crystal & symmetry & case & experiment & theory & remark & result \\
\hline
Si$_6$Ge$_5$Sn & P3m1 & - & - & PBEsol & - & D(E) averaged from about 0.4 eV below to about 0.4 eV above E$_F$ 0.081 states/eV per atom \\
Ru-Co compound RuCo$_7$ & P4/mmm & - & - & SevenNet-l3i5 (machine-learned potential) & - & average volume per atom 11.2 Å³/atom \\
GeSi2O6 & C2 & - & - & PBE & - & average volume per atom 13.7 Å³/atom \\
2H-copper gallium oxide & - & +3% biaxial strain in the (0001) plane & - & RPBE & doubtful & direction-averaged hole mass m$_h$ (harmonic mean) 3.342 mₑ \\
GeSi2 & I-4m2 & -0.5% biaxial strain in the (001) plane & - & LDA & without LO-TO splitting & highest Γ-point phonon frequency 484 cm⁻¹ \\
Hf2AgIn & P4mm & - & - & LDA & without LO-TO splitting & highest Γ-point phonon frequency 161 cm⁻¹ \\
vacancy-ordered double perovskite cesium hexachlorohafnate & - & - & optical gap 5.6 eV (powder, photoluminescence excitation maximum of the intrinsic 375 nm emission) & PBE & - & computed bandgap energy 4.24 eV \\
scandium indium aluminum nitride (ScInAlN$_3$) & P$\bar{3}$m1 & P-3m1 order with 17% unlike pairs & - & r2SCAN & - & ΔH$_f$ -1.07 eV atom⁻¹ \\
Nb-Mo-Ru-Co compound Nb$_3$MoRu$_5$Co$_3$ & Pmm2 & +2% uniaxial strain along [001] & - & WC & - & D(E) averaged from about 0.4 eV below to about 0.4 eV above E$_F$ 1.065 states/eV per atom \\
HfZr2TiN4 & Pmm2 & -3% biaxial strain in the (001) plane & - & r2SCAN & - & longest Ti–X distance (X = first-shell neighbor) 2.199 Å; strain perpendicular to the (001) plane 2.201 % \\
lutetium scandium silicide (Lu$_2$Sc$_2$Si$_3$) & P$\bar{6}$m2 & at 6 GPa & - & MACE-MPA-0 (machine-learned potential) & - & average volume per atom 23.5 Å³/atom \\
K2NiF4-type strontium orthostannate & I4/mmm & +1% biaxial strain in the (100) plane & - & PET-OMAD-S (machine-learned potential) & - & average volume per atom 14.9 Å³/atom \\
Mo6PtAl & Pm-3 & +1.6% biaxial strain in the (110) plane & - & EAM (force field) & - & strain energy 9.638 meV atom⁻¹; average of the two in-plane principal stresses (tension taken as positive) 5.896 GPa \\
lithium orthotitanate (Li$_4$TiO$_4$) & Cmcm & - & - & PBEsol & doubtful & effective mass of electrons 3.90 mₑ \\
YHF & F$\bar{4}$3m & at 4 GPa & - & PBE & - & average volume per atom 12.7 Å³/atom \\
LaSO & Cmce & +1.5% uniaxial strain along [100] & LaSO (Cmce): a = 13.215, b = 5.943, c = 5.938 Å (diffraction, on the paper's own axes) & PBEsol & - & lattice parameter a 13.36 Å; b 5.847 Å; unit-cell edge length c 5.843 Å; density ρ 5.443 g/cm³; mean distance to the closest neighbouring atom 2.286 Å; shortest La–X distance (X in the first shell) 2.373 Å \\